## orthorhombic PrCuGe2 (No. 63)
r²SCAN results
cell volume per atom: 19.6 Å^3/atom

## beta-ferric oxide
r2SCAN+U results
cell volume per atom: 10.4 Å^3/atom
lab value: Fe2O3 (R-3c): volume = 10.06 Å³/atom (diffraction)

## orthorhombic MoBe (No. 63)
r²SCAN results
cell volume per atom: 11.6 Å^3/atom

## triclinic CuHg3Cd8Te12 (No. 1)
r2SCAN+rVV10 results
cell volume per atom: 33.6 Å^3/atom

## tetragonal Cu2InBSe4 (No. 82)
r²SCAN results
cell volume per atom: 20.6 Å^3/atom

## rhombohedral Ni7Cu3 (No. 166)
GGA-PBEsol results
cell volume per atom: 10.6 Å^3/atom

## MgZnSnO4 (P4122)
HSE results
cell volume per atom: 11.5 Å^3/atom

## 1T-TiTe2 (P-3m1)
rev-vdW-DF2 results
cell volume per atom: 26.5 Å^3/atom
lab value: volume = 26.76 Å³/atom (diffraction)

## Bi8PdSi7O28 (P1)
r²SCAN results
cell volume per atom: 13.8 Å^3/atom

## orthorhombic MnFe14Co (No. 65)
r²SCAN results
cell volume per atom: 11.9 Å^3/atom

## tetragonal ZrMoN (No. 129)
r²SCAN results
cell volume per atom: 13.4 Å^3/atom

## orthorhombic Au2(SeO3)2(SeO4) (No. 36)
r2SCAN+D4 results
cell volume per atom: 14.7 Å^3/atom

## trigonal Pt3Bi4Te2 (No. 143)
r2SCAN+rVV10 results
cell volume per atom: 25.1 Å^3/atom

## orthorhombic NaSn2S3 (No. 71)
r2SCAN+rVV10 results
cell volume per atom: 22.2 Å^3/atom

## CaIrSn (Pnma)
r²SCAN results
cell volume per atom: 21.7 Å^3/atom

## cubic SmRh3 (No. 221)
r²SCAN results
cell volume per atom: 16.7 Å^3/atom